Calculated properties

[WC] tetragonal PtMoSi (No. 107): electronic density of states near the Fermi level (within about 0.2 eV) = 0.888 states/eV per atom, mean Fermi velocity ⟨v_F⟩ = 3.822 10⁵ m/s
[DFT-PBE] In5Al3N8 (P3m1), +0.8% biaxial strain in the (0001) plane: cell length a = 3.422 Å, lattice constant c = 22.20 Å, ρ_calc = 5.658 g cm⁻³, mean NN distance = 2.022 Å, shortest center-to-vertex distance in the N coordination polyhedron = 1.881 Å, longest N bond length in the first coordination shell = 2.207 Å
[DFT-PBE] GaAl2BAs4 (Pm): average As-site bond length (first coordination sphere) = 2.358 Å
[DFT-PBE] CaTiO3 (I4/mcm), on the lattice of SrTiO3: mean NN distance = 2.096 Å, mean bond length between the Ca site and its 12 nearest neighbours = 2.796 Å
[DFT-PBEsol] orthorhombic CsCaI3 (Pnma): effective mass of electrons = 0.71 m_0
[DFT-PBE] tetragonal In₂AsSb (No. 115), P = 3 GPa: calculated band gap E_g = 0.0 eV [measured: InAs0.50Sb0.50 (alloy, zinc blende, F-43m): band gap = 0.11 eV (film, 5 K, magneto-infrared transmission)]
[PBE+D3(BJ)] rhombohedral Al₂SeTe₂ (No. 166): atomic volume = 25 Å^3/atom
[DFT-PBE] hexagonal barium disilicide (No. 191), P = 2 GPa: softest optical mode frequency at q = 0 (negative if unstable) = -75.94 1/cm
[PET-OMat-S+D3(BJ) (machine-learned potential)] trigonal ZrSiC₂ (No. 156): C11 = 282.0 GPa, C12 = 97.40 GPa, C13 = 91.49 GPa, C33 = 337.4 GPa, C44 = -6.80 GPa
[DFT-r2SCAN] A15 GaNb₃ (No. 223) (remark: doubtful: the average over energy may be far from the value at the Fermi level itself, and can even change the other way): electronic density of states near the Fermi level (within about 0.2 eV) = 1.429 states/eV per atom
[DFT-PBE] MnCoPd2 (Pmmm), -1.2% biaxial strain in the (100) plane: electronic density of states near the Fermi level (within about 0.2 eV) = 0.845 states/eV per atom, mean Fermi velocity ⟨v_F⟩ = 2.976 10⁵ m/s, spin polarization P close to the Fermi level = -63.91 %, largest on-site spin moment = 3.705 Bohr magnetons, strain energy E_s = 3.893 meV per atom, direction-averaged in-plane stress σ_ip (positive for tension) = -3.730 GPa
[DFT-PBEsol] Sc3InN4 (I4/mmm) (remark: without LO-TO splitting): highest phonon wavenumber at q = 0 (without LO–TO splitting) = 523 1/cm
[DFT-PBE] orthorhombic NiMoHf (No. 74): electronic density of states near the Fermi level (within about 0.2 eV) = 1.098 states/eV per atom
[MACE-MPA-0 (machine-learned potential)] Ba2TaTiO6 (P4/mmm): bulk modulus K = 145 GPa
[DFT-r2SCAN] orthorhombic AlIn₂N₂Sb (No. 44): formation energy = -0.1 eV atom⁻¹
[DFT-PBE] trigonal LuYO₃ (No. 156): cell length a = 3.618 Å, lattice constant c = 5.834 Å, ρ_calc = 7.833 g cm⁻³, mean NN distance = 2.246 Å, shortest center-to-vertex distance in the O coordination polyhedron = 2.153 Å, longest O bond length in the first coordination shell = 2.569 Å
[DFT-PBE] orthorhombic MoTi (No. 65), shear strain of +3.6% between the [100] and [010] directions: electronic density of states near the Fermi level (within about 0.2 eV) = 1.225 states/eV per atom, mean Fermi velocity ⟨v_F⟩ = 4.314 10⁵ m/s, strain energy E_s = 3.037 meV per atom, shear stress τ = 1.784 GPa
[PBE+D3(BJ)] trigonal W₂SSe₃ (No. 156), -1.5% axial strain in the [11̄00] direction: cell length a = 3.213 Å, lattice constant c = 12.65 Å, ρ_calc = 9.262 g cm⁻³, mean NN distance = 2.483 Å, shortest center-to-vertex distance in the S coordination polyhedron = 2.408 Å, longest S bond length in the first coordination shell = 2.419 Å
[MACE-MPA-0 (machine-learned potential)] trigonal ZnCdMgSe₃ (No. 156): softest optical mode frequency at q = 0 (negative if unstable) = 35.40 1/cm
[DFT-PBE] cubic LaBaAgTeO₆ (No. 216): calculated band gap E_g = 0.2 eV
[DFT-PBE] tetragonal Fe₂SmSb₂ (No. 139): electronic density of states near the Fermi level (within about 0.2 eV) = 2.015 states/eV per atom, spin polarization P close to the Fermi level = 48.58 %, largest on-site spin moment = 5.529 Bohr magnetons
[TPSS] orthorhombic Zr₄CN₃ (No. 65): electronic density of states near the Fermi level (within about 0.2 eV) = 0.284 states/eV per atom
[HSE03] GeSSe, freestanding sheet, lattice parameters set to SnSSe values (remark: doubtful): E_vac − E_CBM = 6.1 eV
[rSCAN] tetragonal NbBiBa₂O₆ (No. 123): electronic density of states near the Fermi level (within about 0.2 eV) = 0.124 states/eV per atom
[DFT-PBE] trigonal Sc₂BiLaO₆ (No. 164), lattice parameters set to LaYSc₂O₆ values: calculated min. direct gap = 2.208 eV
[PET-MAD-S 1.6 (machine-learned potential)] HfTaSi2 (Cmmm): formation energy = -0.3 eV atom⁻¹
[DFT-HSE06] orthorhombic SnGeO₄ (No. 65): calculated band gap E_g = 2.9 eV
[AM05] hexagonal Bi₂CuNi₃ (No. 187), lattice parameters set to Ni₃CuIn₂ values: calculated band gap E_g = 0.0 eV
[DFT-PBEsol] orthorhombic SnHfS₄ (No. 65), under biaxial strain of -1.6% in the (001) plane: calculated band gap E_g = 0.0 eV
[DFT-PBE] GaAl2PAs2 (Cm), -1.5% biaxial strain in the (001) plane: atomic volume = 22 Å^3/atom
[DFT-PBE] monoclinic Ge₂Sb₂S₅ (No. 8): atomic volume = 25 Å^3/atom
[DFT-PBEsol] 2H-SiC (P63mc), started as wurtzite: atomic volume = 10 Å^3/atom [measured: volume = 10.34 Å³/atom (diffraction)]